First-principles data

[PET-OMAD-S (machine-learned potential)] rubidium oxide (Rb2O) (space group No. 62): K0 = 19 GPa
[HSE06 hybrid DFT] NaCaIrH6 (space group No. 129): total energy with respect to the F-43m-ordered phase = 6.736 meV/atom
[PET-OMAD-S (machine-learned potential)] In5AlP5As (space group No. 156): ΔHf = -0.24 eV/atom
[rVV10] CTe14 (space group No. 166): onset energy of strong light absorption (abs. coeff. 10/μm) = 0.784 eV, power reflection coefficient at 589 nm = 53.33 %, optical constant n at 589 nm = 2.885, optical extinction coefficient at a wavelength of 589 nm = 3.104, optical constant n at 193 nm = 1.591, optical extinction coefficient at a wavelength of 193 nm = 1.594
[GGA-PBEsol] Ag4SiGeS6 (space group P1), -1% uniaxial strain along [100]: volume = 20.9 A^3/atom
[MACE-MPA-0 (machine-learned potential)] In4AlP3Bi2 (space group No. 119): polycrystalline shear modulus in the Voigt-Reuss-Hill approximation = 20.54 GPa, aggregate Young's modulus Y (VRH) = 54.82 GPa, C11 = 82.66 GPa, C12 = 33.86 GPa, C13 = 46.88 GPa, C33 = 77.54 GPa
[TM] Sr2SnO4 (space group Cmce): ΔHf = -2.57 eV/atom
[r2SCAN meta-GGA] MgCd2Zn3Te6 (space group No. 8): theoretical minimum vertical band gap = 1.450 eV
[PET-OMat-S (machine-learned potential)] CaPdAl4 (space group No. 63): minimum optical phonon frequency ω_min at the Γ point (imaginary modes negative) = 88.67 cm^-1
[MS1] K2MnI6 (space group No. 225): volume = 41.2 A^3/atom
[DD-RSH-CAM] alpha-N (space group Pa-3), -1.2% uniaxial strain along [110]: theoretical minimum vertical band gap = 15.10 eV [measured: N2 (Pa-3): optical gap 8.5 eV (film, 6 K, VUV absorption)]
[PET-OMat-S (machine-learned potential)] Mg2Hg6S5Se3 (space group P3m1): volume = 27.4 A^3/atom
[GGA-PBEsol] Mg2ScPd3 (space group P4/mmm): volume = 16.2 A^3/atom
[PET-OMAD-S (machine-learned potential)] Sc3Ni2Cu (space group No. 164), -2.4% (0001) biaxial strain: volume = 15.2 A^3/atom
[LAK] PdPb (space group Cmcm): volume = 24.3 A^3/atom
[SevenNet-0 (machine-learned potential)] Mg2CdZn2O5 (space group I-4m2): K0 = 115 GPa
[r2SCAN meta-GGA] Sr4Ca2SnGeSe8 (space group No. 12): a-axis lattice constant = 14.92 Å, b = 8.628 Å, unit-cell edge length c = 8.631 Å, calculated density = 4.581 g/cc, average nearest-neighbor distance ⟨dNN⟩ = 3.010 Å, conventional-cell β = 125.1 °
[GGA-PBEsol] CaMnRuSi2 (space group I-4m2), spins parallel: theoretical Eg = 0.00 eV
[SevenNet-0 (machine-learned potential)] tantalum phosphide (TaP) (space group No. 63), +1% (001) biaxial strain (remark: doubtful: it relaxed to a cell whose proportions differ from the given one's by over 8%): volume = 15.5 A^3/atom
[HSE06 hybrid DFT] Na2SiMoN4 (space group No. 82), with the lattice vectors of Na2GeMoN4: elastic-constant Debye temperature TD = 530.8 K
[DFT-LDA] H4SnNCl3 (space group R3) (remark: doubtful: it includes the strain energy of another functional's geometry): ΔHf = -0.92 eV/atom
[DFT-LDA] Cr2MoZn12 (space group No. 87), with the lattice vectors of Cr2MoAu12 (remark: doubtful: the average over energy may be far from the value at the Fermi level itself, and can even change the other way): electronic DOS in a window of about ±0.4 eV centered on the Fermi energy = 0.532 states/eV per atom
[HSE06 hybrid DFT] IrHgSe4 (space group P2/m), on the lattice of IrHgS4: electronic DOS in a window of about ±0.2 eV centered on the Fermi energy = 0.328 states/eV per atom
[vdW-DF3-opt2] Tl2YBiS4 (space group No. 10): ΔHf = -1.10 eV/atom
[r2SCAN meta-GGA] NbMo (space group Imm2): ΔHf = -0.11 eV/atom
[r2SCAN meta-GGA] RuIr3 (space group No. 221), with the lattice vectors of FeIr3: K0 = 397 GPa [measured: unstrained Ir0.75Ru0.25 (alloy, Fm-3m): bulk modulus 332 GPa (X-ray diffraction in a diamond anvil cell)]
[GGA-PBEsol] Pb4Zn2N2AsP (space group No. 6): volume = 21.8 A^3/atom
[HSE06 hybrid DFT] RbAlP (space group No. 12), under uniaxial strain of +0.8% in the [010] direction: theoretical Eg = 1.17 eV
[HSE06 hybrid DFT] Ca2Rh (space group I4/mmm): minimum optical phonon frequency ω_min at the Γ point (imaginary modes negative) = 101.2 cm^-1
[GGA-PBEsol] SnBe3S3Se (space group No. 25): volume = 18.2 A^3/atom
[HSE06+D3(BJ)] molybdenum disulfide (MoS2) (space group No. 166): volume = 16.3 A^3/atom [measured: MoS2 (R3m): volume 17.73 Å³/atom (diffraction)]
[PBEsol+SOC] MnCo2Ge (space group No. 225), -1.5% (001) biaxial strain: magnetic moment per atom = 1.25 μB/atom [measured: unstrained MnCo2Ge (Fm-3m): saturation moment per atom 1.245 μB (5 K, SQUID magnetometry)]